* NiAl7 (Cmmm): rSCAN theoretical band gap 0.00 eV
* Sr3ZnHF7 (Amm2, orthorhombic): PBE (remark: doubtful: it includes the strain energy of another functional's geometry) heat of formation -3.05 eV atom⁻¹
* ordered Al0.5Ga0.5P (P3m1, trigonal): GFN1-xTB (tight binding) isotropic shear modulus μ (Hill approximation) 37.84 GPa, isotropic Young's modulus in the Voigt–Reuss–Hill (VRH) scheme 95.91 GPa, elastic constant C11 123.9 GPa, elastic constant C12 47.25 GPa, elastic constant C13 32.68 GPa, elastic constant C33 145.4 GPa
* ordered Mg0.4Zn0.6O (R3m, rhombohedral): PBE volume per atom 12.3 Å³ per atom
* HfSi3O8 (P2/m): PET-MAD-S 1.6+D3(BJ) (machine-learned potential) isotropic shear modulus μ (Hill approximation) 180.7 GPa, isotropic Young's modulus in the Voigt–Reuss–Hill (VRH) scheme 445.5 GPa, Poisson's ratio νH in the Hill approximation 0.233, polycrystalline longitudinal sound velocity 9.210 km s⁻¹, isotropic aggregate VS 5.435 km s⁻¹, Debye temperature from elastic constants 867.0 K
* Co (Fm-3m): PBEsol bulk modulus 249 GPa; vs experiment: bulk modulus 187 GPa (fcc)
* wurtzite cadmium selenide: PBE elastic constant C13 31.18 GPa, elastic constant C33 74.94 GPa, elastic constant C44 12.86 GPa, Poisson's ratio νH in the Hill approximation 0.352, polycrystalline longitudinal sound velocity 3.486 km s⁻¹, isotropic aggregate VS 1.666 km s⁻¹; vs experiment: C13 38.9 GPa, C33 84.5 GPa (wurtzite), C44 13.4 GPa (hexagonal, single crystal, 298 K), Poisson's ratio 0.38 (polycrystal, 295 K, from pulse-echo speeds of sound), longitudinal speed of sound 3.68 km/s (polycrystal, 295 K, ultrasonic pulse-echo), transverse speed of sound 1.54 km/s (single crystal, 300 K, piezoelectrically active shear mode)
* MgZnTi2O6 (R3, rhombohedral), +1% (0001) biaxial strain: PBE (0001) out-of-plane strain -0.710 %